ordered PbS0.5Te0.5 [P4/nmm], at 4.5 GPa | DFT-PBEsol | volume 27.3 Å³ per atom
titanium niobium vanadium nitride Ti3Nb2VN6 [Amm2] | PET-OMat-S (machine-learned potential) | volume 9.9 Å³ per atom
vanadium niobium oxide VNbO4 [Cmmm], (100)-plane biaxial strain: -0.5% | DFT-PBE | volume 11.1 Å³ per atom
Co-Cu compound CoCu [P-6m2] | CHGNet 0.3.0 (machine-learned potential) | volume 11.4 Å³ per atom
ordered InSe0.75S0.25 [R3m] | PET-OMat-S+D3(BJ) (machine-learned potential) | volume 28.5 Å³ per atom
ordered CdS0.75Se0.25 [Amm2], +1.5% axial strain in the [010] direction | DFT-PBE | volume 27.1 Å³ per atom
Ti-Ta-Ru compound TiTa5Ru6 [P2/m] | DFT-PBE | volume 15.8 Å³ per atom
Au2Na2TeSe [P4mm] | DFT (LDA) | volume 21.8 Å³ per atom
potassium nickel gallium fluoride K2NiGaF7 [Imma] | PBE+U | volume 14.6 Å³ per atom
Nb-Mn compound NbMn2 [P6_3/mmc] | DFT-PBEsol (remark: doubtful) | volume 12.7 Å³ per atom
MnTi2O4 [Fd-3m] | DFT-PBEsol | volume 10.9 Å³ per atom
nickel disilicide [Fm-3m], -1.5% axial strain in the [001] direction | GFN1-xTB (tight binding) | volume 15.0 Å³ per atom [experiment: unstrained NiSi2 (Fm-3m): volume 13.17 Å³/atom (diffraction)]